First-principles data

When unstrained TaSi2 (P6422) is measured, the volume is 14.47 Å³/atom (diffraction). According to MACE-MPA-0 (machine-learned potential), C40 tantalum disilicide (+2% uniaxial strain along [11-20]) has a volume of 14.6 Å³ per atom.

According to PET-OMAD-S (machine-learned potential), MgCu2-type ScNi2 (-2% uniaxial strain along [001]) has an energy relative to the unstrained cell of 2.395 meV/atom and a uniaxial stress, positive in tension of -2.903 GPa.

When Sb4Te3 (R-3m) is measured, a = 4.275, c = 83.564 Å (293 K, diffraction). According to r2SCAN+D3(BJ), Sb4Te3 (R-3m) has a lattice constant a of 4.300 Å, a lattice constant c of 84.05 Å, a density of 6.440 g/cm³, a mean distance to the nearest neighbour of 3.000 Å, a shortest distance from Sb to its first shell of neighbours of 2.914 Å and a longest distance from Sb to its first shell of neighbours of 3.170 Å.

At the rigid-ion Morse (force field) level, BaSr2Ti3O9 (P4/mmm) (+0.5% biaxial strain in the (100) plane) shows an energy relative to the unstrained cell of 0.435 meV/atom and a mean in-plane stress, positive in tension of 1.145 GPa.

At the r²SCAN level, SrGeSb2O8 (C2/m) shows a bulk modulus of 57 GPa.

According to HSE, Na3InCl6 (R3) (at 2 GPa) has a lattice constant a of 6.764 Å, a lattice constant c of 17.95 Å, a density of 2.777 g/cm³, a mean distance to the nearest neighbour of 2.567 Å, a shortest distance from In to its first shell of neighbours of 2.502 Å and a longest distance from In to its first shell of neighbours of 2.531 Å.

According to r²SCAN, ordered Sr2Zn0.5Cd0.5Sn2OS6 (P-4) has a shear modulus (Hill average) of 19.93 GPa, a Young's modulus (Hill average) of 51.83 GPa, an elastic constant C11 of 72.19 GPa, an elastic constant C12 of 33.97 GPa and an elastic constant C13 of 24.23 GPa.

According to GGA-PBEsol, double perovskite Cs2NaYBr6 (+1.6% biaxial strain in the (001) plane) has an energy relative to the unstrained cell of 1.962 meV/atom and a mean in-plane stress, positive in tension of 0.587 GPa.

According to HSE, V8CrW (C2/m) (remark: doubtful: it relaxed to a cell whose proportions differ from the given one's by over 8%) has a theoretical band gap of 0.00 eV.

According to MACE-MPA-0 (machine-learned potential), TaNiAgAl (F-43m) has an elastic constant C11 of 157.8 GPa, an elastic constant C12 of 162.8 GPa and an elastic constant C44 of 59.36 GPa.

At the GGA-PBEsol level, Nb3GaN (Cmcm) shows an elastic Debye temperature of 477.3 K.

At the MS2 level, Pb3CdSe4 (P4/mmm) (remark: doubtful: it includes the strain energy of another functional's geometry) shows a formation energy of -0.49 eV per atom.

At the r²SCAN level, NbCo6Ti5 (Cmmm) (at 2 GPa) shows a volume of 13.4 Å³ per atom.

At the GGA-PBEsol level, Al3Ga3Sb4As2 (P3m1) shows an elastic constant C44 of 28.05 GPa, a Poisson's ratio (Hill average) of 0.268, a Vickers hardness (empirical estimate) of 4.721 GPa, a longitudinal speed of sound in a polycrystal of 4.537 km/s, a transverse speed of sound in a polycrystal of 2.556 km/s and an elastic Debye temperature of 282.9 K.

According to r²SCAN, Ni2MnFe (Pmm2) has a net magnetic moment of 1.84 μB per atom.

According to r²SCAN, SbB3N4 (Cm) has a density of states within about 0.2 eV of the Fermi level of 0.144 states/eV per atom.

According to evGW0@r2SCAN, SnSi4O9 (C2) (at 6 GPa) has a theoretical band gap of 5.44 eV.

At the HSE level, Co4Al3Si (R3) (+5.4% shear strain between [1-100] and [0001]) shows a density of states within about 0.2 eV of the Fermi level of 0.421 states/eV per atom, an energy relative to the unstrained cell of 11.44 meV/atom and a shear stress of 6.106 GPa.

At the MACE-MPA-0 (machine-learned potential) level, Hg7S2Te5 (R3m) shows a formation energy of -0.15 eV per atom.

According to HSE, ordered Rb1.5K0.5ZnPb (Pm) has a theoretical smallest direct gap of 0.820 eV.

At the r²SCAN level, Sr5Ag (P4/mmm) shows a lattice constant a of 4.089 Å, a lattice constant c of 16.69 Å, a density of 3.248 g/cm³ and a mean distance to the nearest neighbour of 3.761 Å.

At the r²SCAN level, CaCuP (Amm2) shows a density of 4.021 g/cm³, a mean distance to the nearest neighbour of 2.547 Å, a lattice constant a of 4.088 Å, a lattice constant b of 3.960 Å, a lattice constant c of 6.868 Å and a mean distance from the Cu site to its 3 nearest neighbours of 2.288 Å.

According to MACE-MPA-0 (machine-learned potential), Ru3Co (Immm) has a formation energy of 0.37 eV per atom.

At the OFR2 level, BaSrFe2O6 (P4/mmm) (+4.5% shear strain between [001] and [100]) (remark: doubtful) shows a spin polarisation near the Fermi level of -19.96 %.